monoclinic K3GdF6 (P21/c, no. 14) was studied in HSE06, where its volume equals 19.5 Å³ per atom.
PbBrF (P4/nmm) was studied in MS2, where its volume equals 22.1 Å³ per atom. As measured, PbBrF (P4/nmm) has a volume of 22.10 Å³/atom (diffraction).
Within PBE+D3, orthorhombic iron orthotitanate (Imma, no. 74) (remark: D3 may have made this false) is found to have a volume of 10.6 Å³ per atom. When Fe2TiO4 (Fd-3m) is measured, the volume is 11.14 Å³/atom (diffraction).
mullite-type Bi2Fe4O9 was studied in PBE0, where its volume equals 13.7 Å³ per atom. In experiments on Bi2Fe4O9 (Pbam), the volume is 13.34 Å³/atom (diffraction).
Within revPBE, chalcopyrite-type zinc silicon phosphide is found to have a volume of 19.7 Å³ per atom.
gahnite (zinc aluminate) was studied in rev-vdW-DF2, where its volume equals 9.6 Å³ per atom. Experiment gives it a volume of 9.44 Å³/atom (diffraction).
Within BLYP, monoclinic strontium gallate (P21/c, no. 14) is found to have a volume of 15.4 Å³ per atom. As measured, it has a volume of 14.42 Å³/atom (diffraction).
Within r2SCAN+D3, gamma-CuTi-type TiAg is found to have a volume of 16.7 Å³ per atom. Experiment gives TiAg (P4/mmm) a volume of 17.17 Å³/atom (diffraction).
Within r2SCAN+D3, filled skutterudite LaFe4Sb12 is found to have a volume of 22.2 Å³ per atom.
distorted-rutile niobium dioxide (I41/a, no. 88) was studied in r2SCAN+D4, where its volume equals 11.7 Å³ per atom. Experimentally, NbO2 (I41/a) has a volume of 11.59 Å³/atom (diffraction).
Within r2SCAN+D3, C15 NbCr2 (Fd-3m, no. 227) is found to have a volume of 13.6 Å³ per atom. Measurements on it find a volume of 14.13 Å³/atom (diffraction).
scheelite SrWO4 (I41/a) was studied in SCAN, where its volume equals 14.4 Å³ per atom.
Within vdW-DF-cx, vysotskite (palladium sulfide) is found to have a volume of 17.1 Å³ per atom. Measurements on it find a volume of 17.08 Å³/atom (diffraction).
Within r2SCAN-L, TiFe (Pm-3m) is found to have a volume of 12.8 Å³ per atom. In the lab, it shows a volume of 13.18 Å³/atom (diffraction).
Within PBE, beta-potassium chromate is found to have a volume of 17.6 Å³ per atom. In the lab, it shows a volume of 16.84 Å³/atom (diffraction).
TiOCl (Pmmn) was studied in BLYP (remark: it relaxed far from the starting structure), where its volume equals 30.3 Å³ per atom. As measured, TiOCl (Pmmn) has a volume of 17.06 Å³/atom (diffraction).
Within AM05, tetragonal strontium peroxide (I4/mmm, no. 139) is found to have a volume of 13.9 Å³ per atom. Experiment gives it a volume of 13.76 Å³/atom (diffraction).
Within vdW-DF3-opt2, alpha-titanium silicon carbide is found to have a volume of 11.9 Å³ per atom. Measurements on it find a volume of 12.06 Å³/atom (diffraction).
monoclinic Tl2SnS3 (C2/m, no. 12) was studied in HSE06+D3, where its volume equals 26.2 Å³ per atom. In experiments on it, the volume is 27.15 Å³/atom (diffraction).
Within r²SCAN, LaRu4Sb12 (Im-3) is found to have a volume of 23.9 Å³ per atom.
Within PBE, cubic Laves phase YRh2 is found to have a volume of 17.9 Å³ per atom. As measured, YRh2 (Fd-3m) has a volume of 17.56 Å³/atom (diffraction).
Within PET-OMATPES (a learned potential that was trained on r2SCAN), at its own relaxed structure and not DFT's, portlandite (calcium hydroxide) is found to have a volume of 10.7 Å³ per atom. In experiments on Ca(OH)2 (P-3m1), the volume is 10.96 Å³/atom (298 K, diffraction).
AlB2-type niobium diboride was studied in revTPSS, where its volume equals 9.1 Å³ per atom.
tetragonal silver gallium telluride (I-42d, no. 122) was studied in PBE+D3, where its volume equals 30.2 Å³ per atom. As measured, it has a volume of 29.51 Å³/atom (diffraction).
alpha-tungsten monoboride (I41/amd, no. 141) was studied in B3LYP, where its volume equals 10.6 Å³ per atom. In experiments on it, the volume is 10.27 Å³/atom (diffraction).
Cs2Hg3S4 (Ibam) was studied in HSE06, where its volume equals 30.4 Å³ per atom. When it is measured, the volume is 29.19 Å³/atom (293 K, diffraction).
Within rev-vdW-DF2, NaSb (P21/c) is found to have a volume of 29.6 Å³ per atom. In experiments on NaSb (P21/c), the volume is 29.80 Å³/atom (diffraction).
Within PBE, orthorhombic calcium tantalum oxynitride (Pmc21, no. 26) is found to have a volume of 12.5 Å³ per atom.
pyrite-type manganese ditelluride (Pa-3, no. 205) was studied in revTPSS, where its volume equals 23.2 Å³ per atom. Measurements on MnTe2 (Pa-3) find a volume of 27.89 Å³/atom (diffraction).
Within BEEF-vdW, tetragonal Zr2Ga (I4/mcm, no. 140) is found to have a volume of 20.6 Å³ per atom. As measured, Zr2Ga (I4/mcm) has a volume of 20.39 Å³/atom (diffraction).
Within BEEF-vdW, L12 Fe3Pt (Pm-3m, no. 221) is found to have a volume of 13.4 Å³ per atom. In the lab, Fe3Pt (Pm-3m) shows a volume of 12.97 Å³/atom (diffraction).
hexagonal GdAgGe (P-62m, no. 189) was studied in revPBE+D3, where its volume equals 20.1 Å³ per atom. Measurements on it find a volume of 20.92 Å³/atom (diffraction).